Calculated properties

LDA (VWN) predicts that Fe6SnGe (P4/mmm) (on the lattice of Fe6AlGe) has a magnetic moment of 1.54 μB per atom.
GAM predicts that rutile IrO2 has a D(E) averaged from about 0.2 eV below to about 0.2 eV above EF of 0.559 states/eV per atom.
rev-vdW-DF2 gives Pb3Sn3S2Se4 (P-3m1) (+0.75% uniaxial strain along [1-100]) an average volume per atom of 28.4 Å³/atom.
GGA-PBEsol gives Be4Te3Se (Amm2) (+1% biaxial strain in the (010) plane) a softest optical mode frequency at q = 0 (negative if unstable) of 25.65 cm^-1.
r²SCAN gives Sc2InAlN4 (Cmmm) a compression modulus of 214 GPa.
PET-OMAD-S (machine-learned potential) gives stannite Cu2HgGeTe4 an average volume per atom of 28.2 Å³/atom.
Measurements on unstrained ZnO (P63mc) find a = 3.249, c = 5.206 Å. Measurements on unstrained ZnO (zincite, P63mc) find a density of 5.6 g/cm³ (synthetic). r²SCAN predicts that wurtzite ZnO (P63mc) (+1% uniaxial strain along [1-100]) has a cell parameter a of 3.256 Å, a c-axis lattice parameter of 5.197 Å, a volumetric mass density of 5.707 g/cm³, a mean nearest-neighbour (NN) spacing of 1.972 Å, a minimum first-shell distance around Zn of 1.972 Å and a longest Zn bond length in the first coordination shell of 1.980 Å.
HSE predicts that Cs2TiBr6 (Fm-3m) has a calculated minimum direct band gap of 2.875 eV.
HSE gives W2Mo2Si7Ge (I4mm) an average volume per atom of 13.5 Å³/atom.
LDA gives Ag2CdGeTe2Se2 (C2) an average volume per atom of 27.5 Å³/atom.
r²SCAN predicts that BaCuGaSn2 (I4mm) has a volumetric mass density of 6.809 g/cm³, a mean nearest-neighbour (NN) spacing of 2.776 Å, a cell parameter a of 4.736 Å, a c-axis lattice parameter of 11.05 Å and a mean distance between the copper site and the 5 closest atoms of 2.665 Å.
GGA-PBEsol gives Zn5SSe4 (I4/mmm) a D(E) averaged from about 0.2 eV below to about 0.2 eV above EF of 0.319 states/eV per atom.
GGA-PBEsol predicts that NiCuAl2 (Cm) has a νH of 0.306, a longitudinal wave velocity of the polycrystalline aggregate of 6.319 km s⁻¹, a transverse wave speed cT in a polycrystalline solid of 3.339 km s⁻¹ and a θD from elastic constants of 479.8 K.
In the lab, Cu3AsS4 (Pmn21) shows a volume of 18.37 Å³/atom (diffraction). PET-OMat-S (machine-learned potential) gives Cu3AsS4 (P-43m) an average volume per atom of 18.7 Å³/atom.
GGA-PBEsol predicts that Be3ZnSe4 (P-43m) (at 8 GPa) (remark: without LO-TO splitting) has a highest optical phonon frequency at Γ of 612 cm^-1.
Measurements on unstrained InSb (F-43m) find a highest zone-centre phonon of 179.5 cm⁻¹ (300 K, THz-TDS and far-FTIR reflectivity). r²SCAN predicts that InSb-I (+1.5% biaxial strain in the (111) plane) (remark: without LO-TO splitting) has a highest optical phonon frequency at Γ of 172 cm^-1.